Q: What does r2SCAN meta-GGA give for Ta7Al in Cmmm (lattice fixed to that of V7Al)?
A: The density of states within about 0.2 eV of the Fermi level is 0.670 states/eV per atom.

In experiments on unstrained TaPt (phase not stated), the band gap is 0 eV (a metal, no gap).
Task: estimate the r2SCAN meta-GGA result for TaPt in P4/nmm (+1.5% biaxial strain in the (100) plane).
Answer: calculated band gap 0.00 eV

Q: What does DFT-LDA give for TiSTe in P-6m2?
A: The density of states within about 0.2 eV of the Fermi level is 0.857 states/eV per atom and the largest spin moment on one atom is 0.000 μB.

Task: estimate the r2SCAN meta-GGA result for Zr2VC3 in P-3m1 (on the lattice of Ta2VC3).
Answer: phonon-limited resistivity at 300 K 35.2 μΩ cm

Q: What does mBEEF give for AlN in F-43m (+3% biaxial strain in the (001) plane)?
A: The energy relative to the unstrained cell is 16.17 meV/atom and the mean in-plane stress, positive in tension is 8.178 GPa.

Task: estimate the MACE-MPA-0 (machine-learned potential) result for FeNiCu2 in I-4m2.
Answer: formation energy 0.05 eV/atom

As measured, unstrained CsPbCO3F (P-6m2) has a highest zone-centre phonon of 1407 cm⁻¹ (vibrational spectroscopy).
Task: estimate the PBEsol+SOC result for CsPbCO3F in P-6m2 (+1.5% (0001) biaxial strain, out-of-plane dimension fixed) (remark: without LO-TO splitting).
Answer: highest zone-center phonon frequency 1396 cm-1

Task: estimate the PET-OMat-S (machine-learned potential) result for Sr2Mg2HfScPt4 in C222.
Answer: volume 22.8 Å³/atom